When Ni$_{8}$SiGe$_{7}$ (Pm, #6) is calculated with SevenNet-0 (machine-learned potential) (remark: without LO-TO splitting), the highest phonon wavenumber at q = 0 (without LO–TO splitting) is 324 cm⁻¹.
We ran AM05 on rock-salt NaBr (Fm-3m, #225) (under biaxial strain of -1.2% in the (001) plane) (remark: without LO-TO splitting) and found that its highest phonon wavenumber at q = 0 (without LO–TO splitting) is 137 cm⁻¹. Experimentally, NaBr (Fm-3m) has a highest zone-centre phonon of 135 cm⁻¹ (film, far-infrared transmission).
When LiPbN (P4$_{2}$/mmc, #131) is calculated with PBEsol (remark: without LO-TO splitting), the highest phonon wavenumber at q = 0 (without LO–TO splitting) is 752 cm⁻¹.
When Cu3N (Pm-3m) is calculated with PET-MAD-S 1.6 (machine-learned potential) (remark: without LO-TO splitting), the highest phonon wavenumber at q = 0 (without LO–TO splitting) is 680 cm⁻¹. As measured, Cu3N (cubic anti-ReO3, Pm-3m) has a highest zone-centre phonon of 629.1 cm⁻¹ (film, FTIR reflectivity and transmissivity).